Calculated properties

Experiment gives Al(OH)3 (phase not stated) a bulk modulus of 49 GPa.
Q: What does r²SCAN+rVV10 give for aluminum hydroxide (Al(OH)3) (space group P2_12_12_1, no. 19)?
A: The bulk modulus is 105 GPa.

Q: What does r²SCAN+rVV10 give for the (001) surface of Nb3S2 (space group I4/mmm)?
A: The vacuum work function is 4.16 eV.

Q: What does GW (G0W0 from HSE06) give for InAlSb2 (space group P-4m2, no. 115)?
A: The theoretical electronic band gap is 1.49 eV.

Task: estimate the r²SCAN result for Ni3Cu13 (space group Amm2, no. 38).
Answer: net magnetization 0.00 μB/atom

Q: What does HSE06 give for Be2SeS (space group P-4m2)?
A: The theoretical minimum vertical gap between the valence and conduction bands is 3.63 eV and the theoretical electronic band gap E_g with SOC included is 3.29 eV.

Q: What does r²SCAN+U give for perovskite InCrO3?
A: The volume per atom is 10.5 Å³/atom.

Q: What does r²SCAN give for CaZn (space group Cmcm, no. 63)?
A: The net magnetization is 0.00 μB/atom.

Q: What does HSE06 give for Na2MnGeS4 (space group I-4, no. 82)?
A: The max. atomic moment is 4.31 Bohr magnetons, the saturation magnetisation μ_0M_s is 0.00 T and the energy by which FM order is favored over the best competing order is -5 meV per magnetic atom.

Task: estimate the r²SCAN result for LaMn2Ge2 (space group I4/mmm, no. 139).
Answer: theoretical density 6.63 g/cm3, formation energy with respect to competing phases -131 meV per atom and electronic DOS g(E_F) 0.42 per eV per atom

Q: What does r²SCAN give for Cd2MnTe3(10-12) surface (space group P3m1, no. 156)?
A: The surface energy σ is 0.36 J m⁻².

Task: estimate the an optimally tuned hybrid (PBE-based) result for Rb2LiVS4 (space group Fddd, no. 70).
Answer: tuned percentage of short-range HF exchange 27.0 % and spread of the WF selected for tuning 2.16 Å²

Task: estimate the r²SCAN+U result for K3FeAs2O6 (space group P-3m1, no. 164).
Answer: volume per atom 15.6 Å³/atom

Q: What does r²SCAN+U give for Sr3V2O7 (space group I4/mmm, no. 139)?
A: The bulk modulus is 152 GPa.

Q: What does diffusion Monte Carlo on cohesion (with LDA's fixed nodes) give for Ca4Se3Cl2 (space group C2/m, no. 12)?
A: The DMC atomization energy per atom is 4.45 eV atom⁻¹.

Task: estimate the r²SCAN+rVV10 result for the (101) surface of defect chalcopyrite ZnGa2Te4 (space group I-4).
Answer: surface energy σ 0.50 J m⁻²

Task: estimate the r²SCAN result for LiAgAl2Se4 (space group I-4).
Answer: formation energy per atom -1.00 eV atom⁻¹

Q: What does r²SCAN+U give for Mg2VF6 (space group P4_2/mnm, no. 136)?
A: The volume per atom is 11.4 Å³/atom.

Task: estimate the r²SCAN+rVV10 result for AgZn2AlTe4 (space group I-42m, no. 121).
Answer: shear modulus 21 GPa and modulus of elasticity in tension 55 GPa

Task: estimate the r²SCAN+U result for Sr2Mn2O5 (space group Pbam, no. 55).
Answer: theoretical density 5.35 g/cm3 and formation energy with respect to competing phases -20 meV per atom

Task: estimate the r²SCAN+rVV10 result for orthorhombic antiperovskite Ca3AsN.
Answer: shear modulus 50 GPa and modulus of elasticity in tension 121 GPa

Experiment gives NaTeF5 (Pnma) a volume of 15.44 Å³/atom (diffraction).
Q: What does r²SCAN+rVV10 give for sodium pentafluorotellurate(IV) (NaTeF5) (space group Pnma, no. 62)?
A: The volume per atom is 14.7 Å³/atom.

Task: estimate the r²SCAN result for CuAu-ordered InGaP2 (space group P-4m2).
Answer: bulk modulus 77 GPa

As measured, In2O3 (R-3c) has a formation enthalpy of -925.92 kJ/mol, or -1.9193 eV/atom (α, 298 K).
Q: What does r²SCAN give for corundum-type indium oxide (space group R-3c, no. 167)?
A: The formation energy per atom is -1.83 eV atom⁻¹.

Q: What does HSE06 give for Gd2HgO4 (space group P-3m1)?
A: The theoretical electronic band gap is 3.81 eV.

Experiment gives Ti5Ga3 (P63/mcm) a volume of 16.55 Å³/atom (diffraction).
Q: What does r²SCAN give for Ti5Ga3 (space group P63/mcm)?
A: The volume per atom is 16.4 Å³/atom.

Q: What does r²SCAN give for MgCoZn (space group Imma)?
A: The bulk modulus is 96 GPa.

Task: estimate the r²SCAN+rVV10 result for Hg4CdTe5 (space group P3m1, no. 156).
Answer: formation energy per atom -0.22 eV atom⁻¹

Task: estimate the r²SCAN result for NaAl3Si3O11 (space group P2_1/c, no. 14).
Answer: formation energy per atom -3.06 eV atom⁻¹

Q: What does HSE06 give for ZnAl2GeN4 (space group Pmn2_1, no. 31)?
A: The theoretical minimum vertical gap between the valence and conduction bands is 4.40 eV and the theoretical electronic band gap E_g with SOC included is 4.40 eV.

Q: What does r²SCAN give for Hf3Cu4Si2 (space group P-62m, no. 189)?
A: The net magnetization is 0.00 μB/atom.

Task: estimate the r²SCAN result for Rb2CrF6 (space group I4/mmm, no. 139).
Answer: theoretical density 3.65 g/cm3, formation energy with respect to competing phases 5 meV per atom and crystal binding energy relative to isolated atoms 4.15 eV atom⁻¹

Q: What does PBEsol give for Rb3Hg4Bi2(112) surface (space group C2/m, no. 12)?
A: The VBM depth below vacuum is 3.48 eV.